Task: estimate the PET-OMAD-S (machine-learned potential) result for ordered In0.8Al0.2P (R3m, #160).
Answer: c44 28.59 GPa, Poisson's ratio from the Hill-averaged bulk and shear moduli 0.295, empirical-model Hv 4.915 GPa, longitudinal acoustic velocity (polycrystalline average) 5.061 km s⁻¹, polycrystalline shear wave velocity 2.729 km s⁻¹ and Debye temperature derived from elastic moduli 312.9 K

Q: What does DFT (PBEsol) give for ScInZnSe3 (Cmcm) (+1% biaxial strain in the (010) plane)?
A: The cell volume per atom is 23.6 Å^3/atom.

Q: What does r2SCAN meta-GGA give for Al6 As5 P1 (P3m1, #156)?
A: The wavenumber of the lowest-lying optical phonon at the Brillouin zone centre (negative if imaginary) is 48.03 cm⁻¹, the isotropic average of the lattice thermal conductivity tensor at 300 K is 57.53 W/(m K), the lattice thermal conductivity perpendicular to the c axis at 300 K is 67.12 W/(m K) and the mean phonon thermal conductivity κph at 300 K, excluding phonon-isotope scattering is 57.53 W/(m K).

Task: estimate the vdW-DF result for C2 Hf1 N2 Ti3 (I4/mmm, #139).
Answer: cell volume per atom 10.9 Å^3/atom

Q: What does MS-PBEl give for Cs2NaInH6 (Fm-3m)?
A: The calculated energy gap is 1.76 eV.

Q: What does r²SCANh give for Hg2 Mg2 Se1 Te3 (Cm, #8)?
A: The calculated energy gap is 1.39 eV.

Task: estimate the HSE12s result for scheelite-type lutetium vanadate.
Answer: calculated smallest valence-to-conduction band gap at the same k-point 4.465 eV
Experimentally, LuVO4 (I41/amd) has a band gap of 3.76 eV (optical absorption).

Task: estimate the r2SCAN meta-GGA result for caesium bromide (CsBr) (P63/mmc, #194) (started as wurtzite).
Answer: cell volume per atom 60.8 Å^3/atom

Task: estimate the r2SCAN meta-GGA result for As1 Na2 P1 S4 (P1, #1) (+2% uniaxial strain along [001]).
Answer: static dielectric constant ε0 7.4

Q: What does DFT (PBEsol) give for Cu1 Pd1 Sr2 (R3m, #160) (remark: without LO-TO splitting)?
A: The ω_max(Γ) is 201 cm⁻¹.

Task: estimate the DFT (PBEsol) result for AgTl2AlF6 (Fm-3m).
Answer: wavenumber of the lowest-lying optical phonon at the Brillouin zone centre (negative if imaginary) -27.25 cm⁻¹

Q: What does r2SCAN meta-GGA give for CoBiS (Pmn21) (+1.5% biaxial strain in the (010) plane)?
A: The cell volume per atom is 18.6 Å^3/atom.

Q: What does HSE06 hybrid DFT give for CdAs2PbO6 (R3)?
A: The calculated smallest valence-to-conduction band gap at the same k-point is 2.240 eV.

Task: estimate the optB88-vdW result for Al1 Nb2 W1 (P4/mmm, #123).
Answer: cell volume per atom 17.1 Å^3/atom

Q: What does DFT (PBEsol) give for hcp aluminium (-1.6% uniaxial strain along [0001])?
A: The cell volume per atom is 16.2 Å^3/atom.
When unstrained Al (Fm-3m) is measured, the volume is 16.60 Å³/atom (diffraction).

Task: estimate the CAM-B3LYP result for Ag3 Ga1 In2 O6 (C2/m, #12) (remark: doubtful: it includes the strain energy of another functional's geometry).
Answer: mixing enthalpy with respect to R-3m AgInO2 and R-3m AgGaO2 14.47 meV per atom

Q: What does optB88-vdW give for Fe1 Mn1 Ni1 (Imm2, #44) (remark: doubtful: it includes the strain energy of another functional's geometry)?
A: The formation energy per atom is 0.05 eV/atom.

Q: What does SCAN+rVV10 give for GeC (R-3m) (-0.5% biaxial strain in the (0001) plane)?
A: The energy difference ΔE with respect to the unstrained lattice is 0.860 meV per atom and the average in-plane normal stress (+ tensile, − compressive) is -2.474 GPa.

Task: estimate the r2SCAN meta-GGA result for MgCd2HgS4 (I-42m) (+0.5% biaxial strain in the (001) plane).
Answer: cell volume per atom 24.9 Å^3/atom

Task: estimate the vdW-DF-cx result for Cd2 F6 Sr1 (P-31m, #162).
Answer: orientationally averaged effective hole mass (harmonic average) 3.402 m₀, G_VRH 17.18 GPa, Young's modulus E in the Hill approximation 47.40 GPa, c11 110.5 GPa and c12 74.46 GPa

Task: estimate the HSE06 hybrid DFT result for Al1 As2 In3 P2 (Amm2, #38).
Answer: calculated smallest valence-to-conduction band gap at the same k-point 1.288 eV

Task: estimate the HSE06 hybrid DFT result for Ag3 Br6 Lu1 (R3, #146) (on the lattice of Na3LuBr6).
Answer: calculated smallest valence-to-conduction band gap at the same k-point 3.451 eV

Q: What does PBEsol on HSE06 bands with spin–orbit coupling give for Al1 Ga2 In1 P4 (I-42m, #121)?
A: The μh (300 K, directional average) is 159.6 cm2/V·s, the in-plane (ab) hole mobility at 300 K is 161.0 cm2/V·s and the c-axis μp at 300 K is 156.7 cm2/V·s.

Q: What does DFT (PBEsol) give for ZrPbO4 (Cmmm)?
A: The wavenumber of the lowest-lying optical phonon at the Brillouin zone centre (negative if imaginary) is 97.96 cm⁻¹.

Task: estimate the DFT (PBEsol) result for MgZn7O8 (P3m1) (+3% biaxial strain in the (0001) plane) (remark: doubtful).
Answer: orientationally averaged electronic relative permittivity εr,∞ 4.809 and long-wavelength refractive index n∞ averaged over polarisation directions 2.193

Task: estimate the PBEsol+DMFT result for Rh3 Sn1 (Pm-3m, #221).
Answer: maximum long-time d-shell magnetic moment in the paramagnetic phase 0.105 Bohr magnetons, largest instantaneous d-electron local moment 1.231 Bohr magnetons and effective mass enhancement 1.181

Q: What does DFT (PBEsol) give for In1 Nb6 Ta1 (Pm-3, #200)?
A: The cell volume per atom is 18.0 Å^3/atom.

Task: estimate the r2SCAN meta-GGA result for As1 Ga4 In3 P6 (R3m, #160) (+3% biaxial strain in the (0001) plane).
Answer: cell volume per atom 24.0 Å^3/atom

Q: What does WC give for Pd1 Si2 (I4/mcm, #140) (on the lattice of CoSi2)?
A: The density of electronic states g(E) within roughly 0.2 eV on either side of the Fermi level is 0.232 states/eV per atom.

Q: What does r²SCANh give for LaPbO2Br (I4mm) (-1% biaxial strain in the (001) plane)?
A: The calculated smallest valence-to-conduction band gap at the same k-point is 4.366 eV.

Task: estimate the rev-vdW-DF2 result for In4AlGaP4Sb2 (P1) (remark: doubtful: it includes the strain energy of another functional's geometry).
Answer: formation energy per atom -0.19 eV/atom

Q: What does DD-RSH-CAM give for Cl1 Na1 O2 (C2/c, #15) (+1% uniaxial strain along [001], other dimensions held)?
A: The calculated energy gap is 7.32 eV.